Calculations on Ag substituting for Zn in CdZnTe2 (R3m) (1 in 7) with DFT (LDA) yield a calculated widest gap near the Fermi level of 0.569 eV and a calculated gap between filled and empty levels of 0.000 eV.
Calculations on Zn-site Ag in ZnGeO3 ilmenite (1/8 substitution) with DFT-PBE yield a calculated widest gap near the Fermi level of 1.022 eV and a calculated gap between filled and empty levels of 0.000 eV.
Calculations on a neutral vacancy on the Ge sublattice in GeSi2O6 (C2, monoclinic) (supercell of 36 atoms) with HSE06@PBE yield a calculated widest gap near the Fermi level of 3.056 eV, a calculated gap between filled and empty levels of 2.429 eV, a net spin moment of the cell of 4 μB and a largest spin moment on one atom of 0.515 μB.
With DFT (LDA), we obtain for a neutral Cd-on-Sn antisite in Cd2SnO4 (Pbam) (28-atom cell) (remark: doubtful: a missing or small moment may come from starting with too little spin, or none) a calculated widest gap near the Fermi level of 0.427 eV and a calculated gap between filled and empty levels of 0.000 eV.
Calculations on 2H-WS2 (P63/mmc, hexagonal) (+3% biaxial strain in the (0001) plane) with DFT (r2SCAN) yield a calculated widest gap near the Fermi level of 0.684 eV and a calculated gap between filled and empty levels of 0.684 eV. Measurements on unstrained WS2 (2H, P63/mmc) find a band gap of 1.35 eV.
Calculations on neutral antisite S on the Si sublattice in orthorhombic SiS2 (Ibam, orthorhombic) (supercell of 36 atoms) with HSE06@PBE yield a calculated widest gap near the Fermi level of 2.985 eV and a calculated gap between filled and empty levels of 2.985 eV.
With optB88-vdW, we obtain for a neutral vacancy on the Br sublattice in VBrCl (Cm, monoclinic) (supercell of 36 atoms) a calculated widest gap near the Fermi level of 0.676 eV and a calculated gap between filled and empty levels of 0.368 eV.
With DFT-PBEsol, we obtain for Ta-site W in TaAlO4 (Cmmm, orthorhombic) (1/4 substitution) a calculated widest gap near the Fermi level of 1.025 eV and a calculated gap between filled and empty levels of 0.051 eV.
With DFT-PBE, we obtain for AuCrO2 (C2/m) a calculated widest gap near the Fermi level of 0.672 eV and a calculated gap between filled and empty levels of 0.672 eV.
With HSE06@PBE, we obtain for a neutral vacancy on the O sublattice (site 3 of 3) in Zn2MgO3 (Cmc21, orthorhombic) (supercell of 24 atoms) a calculated widest gap near the Fermi level of 2.353 eV and a calculated gap between filled and empty levels of 2.353 eV. Experimentally, Zn2MgO3 (alloy, P63mc) has a band gap of 3.99 eV (film, optical transmission).
Calculations on β-Li3PO4 with LDA+U yield a calculated widest gap near the Fermi level of 6.051 eV and a calculated gap between filled and empty levels of 6.051 eV. In experiments on Li3PO4 (Pnma), the optical gap is 8.37 eV (single crystal, 78 K, optical absorption edge at K = 100 cm-1).
Calculations on Zn2SeTe (P3m1, trigonal) with WC yield a calculated widest gap near the Fermi level of 0.335 eV and a calculated gap between filled and empty levels of 0.335 eV. Experiment gives ZnSe0.5Te0.5 (alloy, F-43m) a band gap of 2.12 eV.
Calculations on a neutral vacancy on the S sublattice (next to 2 Mo and 1 Nb) in a sheet of ReMoNbS6 (supercell of 27 atoms) with r2SCAN+D3(BJ) yield a calculated widest gap near the Fermi level of 1.006 eV and a calculated gap between filled and empty levels of 1.006 eV.
Calculations on a neutral Ga-on-Al antisite (site 1 of 3) in InGa2Al3N6 (Cm) (36-atom cell) with DFT-PBE yield a calculated widest gap near the Fermi level of 1.923 eV and a calculated gap between filled and empty levels of 1.923 eV.
With DFT-PBE, we obtain for PbCdSSe (R3m, rhombohedral) a calculated widest gap near the Fermi level of 0.632 eV and a calculated gap between filled and empty levels of 0.632 eV.
With HSE06@PBE, we obtain for Si-site Ge in ZnSiN2 (R3m, rhombohedral) (1/7 substitution) a calculated widest gap near the Fermi level of 1.896 eV and a calculated gap between filled and empty levels of 1.896 eV.